Simulation summary

simple cubic arsenic by PBEsol -> D_calc 6.366 g/cc, average distance from each atom to its closest neighbor 2.694 Å, cell parameter a 2.694 Å, mean As-site bond distance (CN = 6) 2.694 Å; vs experiment: As (arsenic, R-3m): density 5.776 g/cm³ (299 K, X-ray density)
ZnSe [P6422] by PBEsol -> D_calc 5.936 g/cc, average distance from each atom to its closest neighbor 2.477 Å, cell parameter a 3.947 Å, lattice parameter c 8.978 Å, mean Zn-site bond distance (CN = 2) 2.477 Å; vs experiment: ZnSe (F-43m): density 5.26 g/cm³ (300 K)
Ga2AlIn3As6 [P31m, no. 157] by PBEsol -> D_calc 5.233 g/cc, average distance from each atom to its closest neighbor 2.501 Å, cell parameter a 7.172 Å, lattice parameter c 6.841 Å, mean As-site bond distance (CN = 4) 2.547 Å
rock-salt LuS [Fm-3m] by PBE -> D_calc 8.774 g/cc, average distance from each atom to its closest neighbor 2.696 Å, cell parameter a 5.391 Å, mean Lu-site bond distance (CN = 6) 2.696 Å; vs experiment: a = 5.323 Å (diffraction)
Ge2FeTaO6 [P4/mmm] by PBEsol -> D_calc 6.847 g/cc, average distance from each atom to its closest neighbor 2.019 Å, cell parameter a 3.889 Å, lattice parameter c 7.667 Å, mean Ge-site bond distance (CN = 12) 2.751 Å
Hg3CoO4 [Cm, no. 8] by PBEsol -> D_calc 9.672 g/cc, average distance from each atom to its closest neighbor 1.981 Å, cell parameter a 11.84 Å, lattice parameter b 6.396 Å, lattice parameter c 8.126 Å, cell angle beta (conventional cell) 126.0 °
InGaTe3 [P63/mmc] by r²SCAN -> D_calc 5.840 g/cc, average distance from each atom to its closest neighbor 2.836 Å, cell parameter a 4.553 Å, lattice parameter c 17.97 Å, average Te-site bond length (first coordination sphere) 2.917 Å
Co3Ag [Pmmm, no. 47] by PBEsol -> D_calc 9.790 g/cc, average distance from each atom to its closest neighbor 2.401 Å, cell parameter a 2.598 Å, lattice parameter b 3.462 Å, lattice parameter c 5.367 Å, mean Ag-site bond distance (CN = 12) 2.653 Å
Al5Cu3Ni2 [P4/mmm, no. 123] by PBE -> D_calc 5.726 g/cc, average distance from each atom to its closest neighbor 2.535 Å, cell parameter a 2.908 Å, lattice parameter c 15.19 Å, mean Ni-site bond distance (CN = 14) 2.679 Å
aluminum phosphide [P6_3/mmc, no. 194] by PBEsol -> D_calc 2.478 g/cc, average distance from each atom to its closest neighbor 2.347 Å, cell parameter a 4.065 Å, lattice parameter c 5.427 Å, mean P-site bond distance (CN = 5) 2.494 Å; vs experiment: AlP (cubic, F-43m): density 2.4 g/cm³ (300 K)
RbCs2F3 [I4/mmm, no. 139] by PBE -> D_calc 4.170 g/cc, average distance from each atom to its closest neighbor 2.917 Å, cell parameter a 4.251 Å, lattice parameter c 18.00 Å, mean F-site bond distance (CN = 6) 3.004 Å
InGa5N6 [R3, no. 146] by r²SCAN -> D_calc 6.277 g/cc, average distance from each atom to its closest neighbor 1.965 Å, cell parameter a 5.629 Å, lattice parameter c 15.83 Å, mean In-site bond distance (CN = 4) 2.126 Å